1. Pr$_{2}$Mn$_{3}$Sn$_{5}$ intermetallic (space group Ibam): PBE length of lattice vector a 10.69 Å, unit cell dimension b 13.50 Å, unit cell dimension c 6.379 Å
2. SrTiNi$_{2}$Bi$_{2}$ intermetallic (space group R3m), +0.8% biaxial strain in the (0001) plane: MACE-MPA-0 (machine-learned potential) strain-induced change in total energy 1.080 meV atom⁻¹, average of the two in-plane principal stresses (tension taken as positive) 0.922 GPa
3. C$_{2}$SiTa (space group P3m1), +0.5% biaxial strain in the (10-10) plane: RPBE theoretical band-gap energy 0.00 eV
4. V$_{2}$Ni intermetallic (space group Fm-3m), at 12 GPa: PBE length of lattice vector a 5.464 Å, crystallographic density D$_{x}$ 6.539 g cm⁻³, nearest-neighbor distance averaged over all atoms 2.366 Å, shortest bond length from V to its first coordination sphere 2.366 Å, maximum distance from V to its first-shell neighbors 2.366 Å, relative volume variation -6.426 %
5. lead nickel fluoride (Pb$_{2}$NiF$_{6}$) (space group Cmce): PBE+U cell volume per atom 16.2 Å^3/atom
6. B2 AuLi: MACE-MPA-0 (machine-learned potential) cell volume per atom 15.4 Å^3/atom
7. GeO$_{8}$Si$_{3}$ (space group C2/m): LDA (remark: doubtful: it includes the strain energy of another functional's geometry) formation energy per atom -2.88 eV per atom
8. lanthanum yttrium aluminum oxide (LaYAl$_{2}$O$_{6}$) (space group P-3m1): optB88-vdW cell volume per atom 13.0 Å^3/atom
9. magnesium silver zinc antimonide (MgAgZnSb) (space group F-43m): SevenNet-l3i5 (machine-learned potential) formation energy per atom 0.03 eV per atom
10. yttrium scandium indium nitride (YScInN$_{3}$) (space group Cm): PET-OMat-S (machine-learned potential) formation energy per atom -1.13 eV per atom
11. V$_{6}$Pd$_{7}$Zn$_{8}$Al$_{8}$ intermetallic (space group Fm-3m): PBE cell volume per atom 15.3 Å^3/atom
12. gold bromide (AuBr), ultrathin sheet, +1% biaxial strain in its plane: SevenNet-l3i5 (machine-learned potential) (remark: doubtful: it relaxed to a cell whose proportions differ from the given one's by over 8%) lowest ω$_{opt}$(Γ) (< 0 if imaginary) 29.10 1/cm
13. Ruddlesden–Popper Ir$_{2}$O$_{7}$Sr$_{3}$ (space group I4/mmm): PBEsol cell volume per atom 13.1 Å^3/atom
14. Mg3Sb2 (space group P-3m1), -3% biaxial strain in the (10-10) plane: SevenNet-0+D3(BJ) (machine-learned potential) cell volume per atom 24.6 Å^3/atom [measured: unstrained Mg3Sb2 (P-3m1): volume 26.18 Å³/atom (diffraction)]
15. O$_{3}$SiZn (space group Ibam), started as Ibam: SevenNet-0 (machine-learned potential) G$_{H}$ 28.88 GPa, Hill Young's modulus E$_{H}$ 80.23 GPa, Voigt-Reuss-Hill Poisson ratio ν$_{VRH}$ 0.389, longitudinal sound velocity v$_{l}$ (polycrystalline) 6.994 km/s, transverse sound velocity v$_{t}$ of the polycrystalline aggregate 2.979 km/s, Debye temperature derived from elastic moduli 411.7 K
16. La2Sb (space group I4/mmm), +1.6% biaxial strain in the (001) plane: LDA electronic DOS in a window of about ±0.2 eV centered on the Fermi energy 1.404 states/eV per atom
17. Co$_{3}$FeO$_{16}$P$_{4}$ (space group Pm): PBE+U formation energy per atom -2.14 eV per atom
18. BO$_{4}$P (space group P1), -3% biaxial strain in the (001) plane, other dimensions held: PBE+D3(BJ) theoretical band-gap energy 5.49 eV
19. chromium iron oxide (CrFe$_{3}$O$_{6}$) (space group R3): TPSS (remark: doubtful: it includes the strain energy of another functional's geometry) formation energy per atom -1.49 eV per atom
20. Al$_{2}$B$_{3}$GaN$_{6}$ (space group P3m1): PBEsol elastic constant C$_{13}$ 110.4 GPa, elastic constant C$_{33}$ 664.2 GPa, elastic constant C$_{44}$ 114.0 GPa, Voigt-Reuss-Hill Poisson ratio ν$_{VRH}$ 0.266, empirically estimated Vickers hardness 21.09 GPa, longitudinal sound velocity v$_{l}$ (polycrystalline) 10.46 km/s
21. Mo$_{2}$S$_{3}$Se (space group Pmm2): PBE+D3(BJ) length of lattice vector a 3.180 Å, unit cell dimension b 12.27 Å, unit cell dimension c 5.503 Å, crystallographic density D$_{x}$ 5.677 g cm⁻³, nearest-neighbor distance averaged over all atoms 2.419 Å, shortest bond length from Mo to its first coordination sphere 2.390 Å
22. InGa2AlO6 (space group R3), +0.5% uniaxial strain along [1-100]: r2SCAN (remark: doubtful) directional harmonic mean hole mass ⟨1/m$_{h}$*⟩⁻¹ 2.716 mₑ
23. SSeZn$_{2}$ (space group R3m), +2.4% uniaxial strain along [0001], other dimensions held: PBEsol (remark: without LO-TO splitting) highest-frequency Γ mode without LO–TO splitting 285 1/cm
24. tantalum niobium oxide (TaNbO$_{5}$) (space group P2/m): PBEsol (remark: doubtful) directional harmonic mean hole mass ⟨1/m$_{h}$*⟩⁻¹ 5.138 mₑ